Simulation summary

At the MS2 level, quartz-type gallium orthoarsenate shows a mean atomic volume of 13.8 A^3/atom. Measurements on it find a volume of 13.63 Å³/atom (293 K, diffraction).